Computed values

Crystal & Space group & Case & lab value & Functional & Remark & Result \\
\hline
MgCdSeTe & R3m & - & - & DFT-PBEsol & doubtful & total (electronic + ionic) dielectric constant 9.5 \\
MgSF & C2/m & - & - & DFT (r2SCAN) & - & D$_{calc}$ 2.466 g/cc; mean distance to the closest neighbouring atom 2.014 Å; unit cell dimension a 9.633 Å; unit cell dimension b 3.522 Å; c lattice constant 6.076 Å; β angle of the conventional unit cell 100.1 degrees \\
orthorhombic Ga$_2$MgS$_4$ & Cmcm & - & Ga2MgS4 (C2/c): volume = 20.81 Å³/atom (diffraction) & DFT-PBEsol & - & cell volume per atom 17.4 Å³ per atom \\
cubic ZrAg$_3$NaSe$_4$ & P$\bar{4}$3m & - & - & DFT-PBEsol & - & cell volume per atom 26.8 Å³ per atom \\
tetragonal Ti$_2$Hf$_2$O & P4/mmm & uniaxial strain ε = -1% along [110] & - & DFT (r2SCAN) & - & lowest Γ-point phonon frequency excluding acoustic modes (imaginary reported as negative) 130.7 1/cm \\
rhombohedral In$_6$GaN$_2$As$_5$ & R3m & - & - & r2SCAN+SOC & - & density of states N(E) averaged over approximately E$_F$ ± 0.4 eV 0.083 states/eV per atom \\
orthorhombic TlRb$_2$AsO$_4$ & Imm2 & - & - & hybrid DFT (HSE06) & - & calculated electronic band gap 4.91 eV \\
V6SnSb & Pm-3 & - & - & DFT (r2SCAN) & - & unit cell dimension a 4.920 Å; D$_{calc}$ 7.614 g/cc; mean distance to the closest neighbouring atom 2.502 Å \\